Computed values

MACE-MPA-0 (machine-learned potential) predicts that NbWB2 [Amm2] has a volume per atom of 11.0 Å³/atom.
PET-OMat-S (machine-learned potential) predicts that Y₅Si [#12] has a volume per atom of 30.2 Å³/atom.
PBE0 gives LiCuHgSnS4 [I-4] a volume per atom of 22.1 Å³/atom.
HSE06 gives In₂AlAsSb₂ [#156] ((0001)-plane biaxial strain: +1%) a volume per atom of 31.2 Å³/atom.
SevenNet-l3i5 (machine-learned potential) predicts that Ta₂O₅ [#65] has a volume per atom of 14.2 Å³/atom. Experiment gives Ta2O5 (Pmmm) a volume of 12.73 Å³/atom (diffraction).
HSE06 gives InGaTe2 [R-3m] a volume per atom of 27.7 Å³/atom.
PBEsol predicts that ScGe₂NbO₆ [#38] has a volume per atom of 13.4 Å³/atom.
mBEEF predicts that MgYAu₂Hg₂ [#164] has a volume per atom of 21.1 Å³/atom.
PET-OMAD-S+D3(BJ) (machine-learned potential) predicts that MgCd5Se6 [P3m1] has a volume per atom of 26.9 Å³/atom.
r2SCAN+D3(BJ) predicts that AlB2N3 [P-4m2] (+1.5% biaxial strain in the (001) plane) has a volume per atom of 7.4 Å³/atom.
LDA predicts that HfPt₂In [#123] has a volume per atom of 17.6 Å³/atom.
optB88-vdW gives RbLi₂BN₂ [#139] a volume per atom of 12.7 Å³/atom.
PBEsol predicts that ordered GeS₀.₂Se₀.₂Te₀.₆ [#8] ((001)-plane biaxial strain: -1%) has a volume per atom of 23.7 Å³/atom.
AM05 gives Hf₃ZrCN₃ [#221] a volume per atom of 11.7 Å³/atom.
PBEsol gives LiNbO3-type MgTiO3 [R3c] (+2% uniaxial strain along [11-20]) a volume per atom of 10.2 Å³/atom. In the lab, unstrained MgTiO3 (R-3) shows a volume of 10.25 Å³/atom (diffraction).
PBEsol predicts that Mg₂YFe₂ [#139] has a volume per atom of 18.6 Å³/atom.
r²SCAN predicts that Ba₄Hf₃O₁₀ [#139] (pressurized to 2 GPa) has a volume per atom of 15.3 Å³/atom.
PET-MAD-S 1.6 (machine-learned potential) predicts that Ca₂Zn₃S₅ [#160] has a volume per atom of 23.6 Å³/atom.
HSE06 predicts that Zr6Cr3Ir2Pt [Cmmm] (remark: doubtful) has a volume per atom of 18.0 Å³/atom.
HSE06 predicts that PbCd2ZnSe4 [Pm] has a volume per atom of 29.0 Å³/atom.
LDA predicts that InGa₂BN₄ [#160] has a volume per atom of 10.8 Å³/atom.
r2SCAN+SOC predicts that VNbWC₃ [#107] (+0.5% uniaxial deformation along [100]) has a volume per atom of 10.3 Å³/atom.
PBEsol predicts that Na₂LaScSeS₃ [#6] ((010)-plane biaxial strain: +1%) has a volume per atom of 23.3 Å³/atom.
LDA gives Tl₂HSBr [#99] a volume per atom of 23.2 Å³/atom.
mBEEF predicts that LuAl₂Si₂ [#164] ((0001)-plane biaxial strain: +1.6%) has a volume per atom of 19.6 Å³/atom.
LDA gives AuAgIn [F-43m] a volume per atom of 20.9 Å³/atom.
PBEsol predicts that Ag2CuVTe4 [P-42m] has a volume per atom of 28.5 Å³/atom.
PET-OMat-S (machine-learned potential) predicts that ordered Zn₂Ga₀.₅Al₀.₅ [#47] has a volume per atom of 16.1 Å³/atom.
PBEsol+D3 predicts that K5H4Cl [Immm] has a volume per atom of 23.9 Å³/atom.
PBEsol predicts that Mg5Zn2O7 [I4/mmm] (at 5 GPa) has a volume per atom of 9.2 Å³/atom.
SevenNet-0+D3(BJ) (machine-learned potential) gives La₂YCu₃O₆ [#12] a volume per atom of 17.1 Å³/atom.
r2SCAN+SOC predicts that Ga3AlAsSb3 [P3m1] (-1% uniaxial strain along [11-20]) has a volume per atom of 27.3 Å³/atom.